Computed values

Formula & Space group & System & Functional & Result & experiment \\
\hline
LiVF$_{3}$ & R-3, no. 148 & - & r2SCAN+U & crystal density 3.54 g/cm³; decomposition energy (negative if stable) 35 meV atom⁻¹ & - \\
rock-salt LaAs & - & temperature: 800 & PET-MAD, by classical dynamics at 300 K & linear thermal expansivity at 300 K by molecular dynamics using a universal machine-learned force field 13.8 10⁻⁶/K & - \\
MgPdHg & P-3m1, no. 164 & - & DFT-r2SCAN & crystal density 10.44 g/cm³; atomization energy per atom 2.48 eV atom⁻¹; Fermi-level density of states 0.30 per eV per atom & - \\
Ba$_{3}$Cu$_{2}$Ge$_{7}$S$_{18}$ & P1, no. 1 & - & HSEsol & E$_{form}$ -0.83 eV atom⁻¹ & - \\
Ruddlesden-Popper Ba2PbO4 & I4/mmm & - & an optimally tuned hybrid with spin-orbit coupling & calculated bandgap 2.79 eV & band gap 1.7 eV (tetragonal, powder) \\
CaNiC$_{2}$ & P1, no. 1 & - & DFT-PBE & crystal density 4.01 g/cm³; decomposition energy (negative if stable) 4 meV atom⁻¹; atomization energy per atom 5.78 eV atom⁻¹ & - \\
Co$_{7}$Ge & P-6m2, no. 187 & - & DFT-r2SCAN & crystal density 9.16 g/cm³; atomization energy per atom 4.58 eV atom⁻¹; Fermi-level density of states 0.856 per eV per atom & - \\
TiNiZn & P6$_{3}$/mmc, no. 194 & - & DFT-r2SCAN & calculated bandgap 0.00 eV & - \\